DFT results

Experiment gives GaSe (P63/mmc) a band gap of 3.0 eV (film, doped, 2 layers, 77 K, scanning tunnelling spectroscopy). PBE+D4 predicts that a 2D sheet of beta-GaSe (thickness of 3 layers) has a computed band gap of 1.3 eV.
LDA predicts that PdFeSi$_{4}$(11$\bar{2}$0) (#166) (slab thickness = 3.8 Å) has a computed band gap of 0.0 eV.
HSE gives Ge$_{2}$BiSbTe$_{5}$ (#8) a computed band gap of 0.3 eV.
LDA gives Ag$_{2}$ReCl$_{6}$ (#148) a computed band gap of 0.0 eV.
GFN1-xTB (tight binding) gives a 2D sheet of Nb$_{4}$Se$_{3}$S$_{5}$ a computed band gap of 0.0 eV.
HSE06@PBE predicts that SiSn (P63mc) has a computed band gap of 0.6 eV.
HSE06+D3(BJ) gives zincblende SnC(110) (#216) (3.6 Å layer with hydrogen surface passivation) a computed band gap of 4.0 eV.
PBE+D3(BJ) gives a 2D sheet of W$_{2}$SSe$_{3}$ (#10) (1 ML) a computed band gap of 1.7 eV.
LDA gives Al$_{2}$NiRh (#123) a computed band gap of 0.0 eV.
HSE gives PbSiAs2 (R3m) (remark: doubtful: so small a gap may close between the k-points) a computed band gap of 0.1 eV.
PBE0@PBE gives H$_{5}$As$_{2}$PO$_{10}$ (#2) a computed band gap of 6.7 eV.
vdW-DF-cx predicts that HgNa$_{2}$O$_{2}$(110) (#139) (slab thickness = 4.9 Å) has a computed band gap of 2.0 eV.